| crystal | space group | case | expt. | functional | mean atomic volume [Å³ per atom] |
|---|---|---|---|---|---|
| LuInSi2O7 | C2 | - | - | PET-OMAD-S (machine-learned potential) | 12.4 |
| rhombohedral AuInTeSe | R3m | - | - | revPBE | 26.2 |
| Zr3Ag4Ge2 | P-62m | - | - | DFT (LDA) | 17.6 |
| cubic ruthenium tetraoxide | P-43n | - | - | r2SCAN+D3(BJ) | 14.5 |
| trigonal ordered Cd0.25Hg0.25Zn0.5S | P3m1 | P3m1 order with 40% unlike pairs | - | DFT (PBEsol) | 22.0 |
| tetragonal TaRu | - | +2% biaxial strain in the (110) plane | unstrained TaRu (P4/mmm): volume 15.37 Å³/atom (diffraction) | DFT (PBE) | 16.3 |
| hexagonal tantalum monophosphide | P-6m2 | - | - | WC | 15.6 |
| rutile hafnium(IV) oxide | - | +3% uniaxial strain along [110] | unstrained HfO2 (P21/c): volume 11.53 Å³/atom (diffraction) | DFT (PBEsol) | 12.6 |
| orthorhombic ordered W0.5Mo0.5O3 | Amm2 | +1.5% uniaxial strain along [010] | - | DFT (r2SCAN) | 14.2 |
| cubic silicon(IV) oxide | P2_13 | - | volume 15.29 Å³/atom (diffraction) | DFT (PBE) | 15.8 |
| InBNP | P-6m2 | - | - | rev-vdW-DF2 | 17.6 |
| orthorhombic YSc4N5 | Immm | - | - | DFT (PBE) | 12.2 |